{"formula": "InAu7O4", "sg": "C2/m", "xc": "PBEsol", "mean distance from the Au site to its 2 nearest neighbours [Å]": 2.034}
{"formula": "SiO2", "sg": "P213", "measured": "volume = 15.29 Å³/atom (diffraction)", "xc": "PBE", "volume [Å³/atom]": 15.7}
{"formula": "ordered CoGe0.25Si0.75", "sg": "R3", "case": "under an applied pressure of 16 GPa", "xc": "SevenNet-0 (machine-learned potential)", "volume [Å³/atom]": 10.5}
{"formula": "HfWO5", "sg": "Pmn21", "xc": "PBE", "formation energy [eV/atom]": -2.65}